HSE06 run on HgSbAs (R3m), (11-20) surface, 3.9 Å film finished: calculated band gap = 0.00 eV
GGA-PBEsol run on Co₂N, (100) film, approximately 8 Å thick, with Cu on the outermost Co sites finished: calculated band gap = 0.00 eV
HSE06 run on La₂Zn₃Al₆ (P-62m), (10-10) face, 6.7 Å slab finished: calculated band gap = 0.00 eV
HSE03 run on LaNi4Zn2 (I4/mmm), (100) surface, 9.3 Å film finished: calculated band gap = 0.00 eV
HSE06 run on Co₅Ge₃ (P6₃/mcm), (10-11) face, 3.7 Å slab finished: calculated band gap = 0.00 eV
HSE06 run on Zr₂N₂Se (P6₃/mmc), (10-11) face, 9.2 Å slab finished: calculated band gap = 1.86 eV
HSE06 run on RhNi₄Cu₄ (I4/mmm), (110) face, 10.7 Å slab finished: calculated band gap = 0.00 eV
HSEsol run on HfZrCoAs, (100) film, about 10 Å thick (on the ordered crystal's own axes), with P for the outermost As finished: calculated band gap = 0.00 eV
HSE03 run on ZnInGa, (001) film, about 12 Å thick (on the ordered crystal's own axes) finished: calculated band gap = 0.00 eV
HSE06 run on Nb₃W₄Mo₄, (100) film, thickness t ≈ 14 Å (ordered-cell indices), Ta substitution at the outermost W sites finished: calculated band gap = 0.00 eV
SOGGA11 run on Tl₂In₂ZrTe₄ (P-1) finished: calculated band gap = 0.00 eV
HSE06 run on Ga₂Al₃As₃Sb₂ (I-4m2), (100) face, 6.2 Å slab finished: calculated band gap = 0.50 eV
SG4 run on Ba2CaWO6 (C2/m), (010) surface, 5.9 Å film finished: calculated band gap = 2.76 eV [experimental value: bulk Ba2CaWO6 (I4/m): band gap 3.6 eV (powder, diffuse reflectance)]
GGA-PBEsol run on Co₃Al₄ (R-3m), (0001) face, 12.8 Å slab finished: calculated band gap = 0.00 eV
r²SCAN run on PtCoRh4Al6 (Amm2) finished: calculated band gap = 0.00 eV
r²SCAN run on Ca₃Zn₂Ge₄ (C2/m), (110) face, 11.7 Å slab finished: calculated band gap = 0.00 eV